Q: What does WC give for Pd2MnGa (space group Fm-3m) (at 10 GPa)?
A: The computed band gap is 0.0 eV.

Q: What does optB88-vdW give for Rh3Ag2Cu2 (space group #107)?
A: The formation energy from the elements is 0.1 eV per atom.

Q: What does HSE06 give for TaRh5 (space group Cmmm) (+0.5% biaxial strain in the (010) plane)?
A: The V/N is 14 Å3/atom.

Task: estimate the HSE06 result for Si (space group #12) (+1.2% biaxial strain in the (010) plane).
Answer: computed direct gap E_g,dir 1.351 eV, hole effective mass (harmonic mean over directions) 0.260 m_e, E_strained − E_unstrained 3.823 meV atom⁻¹ and half-trace of the in-plane stress tensor (compression negative) 2.409 GPa
In the lab, unstrained Si (Fd-3m) shows a hole mass of 0.49 m_e (300 K). In the lab, unstrained Si (phase not stated) shows a smallest direct gap of 3.45 eV (5 K, at Γ point).

Task: estimate the PBEsol result for BiNS2F6 (space group #65) (remark: doubtful: it includes the strain energy of another functional's geometry).
Answer: formation energy from the elements -1.2 eV per atom

Q: What does r2SCAN give for V2S3 (space group R-3c)?
A: The N(E) within ~0.2 eV of E_F is 0.617 states/eV per atom.

Task: estimate the PBEsol result for NaBiTi2O6 (space group #146) (+1.2% biaxial strain in the (0001) plane).
Answer: E_strained − E_unstrained 3.135 meV atom⁻¹ and half-trace of the in-plane stress tensor (compression negative) 3.802 GPa

Q: What does EAM (force field) give for Zr2PdAu3Al2 (space group P3m1)?
A: The modulus of rigidity (Hill average) is 14.05 GPa, the polycrystalline Young's modulus (Hill) is 40.23 GPa, the elastic modulus C11 is 108.3 GPa, the elastic modulus C12 is 96.90 GPa, the elastic modulus C13 is 77.72 GPa and the elastic modulus C33 is 179.0 GPa.

Q: What does vdW-DF2 give for Mo3GaC2 (space group #194)?
A: The N(E) within ~0.4 eV of E_F is 0.696 states/eV per atom.

Task: estimate the HSE06 result for Nb2Al (space group I4/mmm) (on the lattice of Nb2In).
Answer: N(E) within ~0.2 eV of E_F 0.620 states/eV per atom and average Fermi velocity 4.381 10⁵ m/s

Q: What does rev-vdW-DF2 give for Cl (space group #69)?
A: The V/N is 28 Å3/atom.
When Cl (Cmce) is measured, the volume is 28.35 Å³/atom (100 K, diffraction).

Q: What does r2SCAN give for Sn6GeSi5 (space group #156) (-1.5% biaxial strain in the (11-20) plane)?
A: The E_strained − E_unstrained is 4.770 meV atom⁻¹ and the half-trace of the in-plane stress tensor (compression negative) is -1.927 GPa.

Task: estimate the MS0 result for Lu2AsTe (space group #194).
Answer: N(E) within ~0.2 eV of E_F 0.403 states/eV per atom

Task: estimate the PBEsol result for WRu2Zn (space group P4/mmm) (remark: without LO-TO splitting).
Answer: maximum zone-center phonon frequency (no LO-TO splitting) 221 1/cm

Q: What does MACE-MPA-0 (machine-learned potential) give for MoCo2PtSi5 (space group #8)?
A: The bulk modulus K is 175 GPa.

Q: What does r2SCAN give for MgScZr (space group #107)?
A: The bulk modulus K is 61 GPa.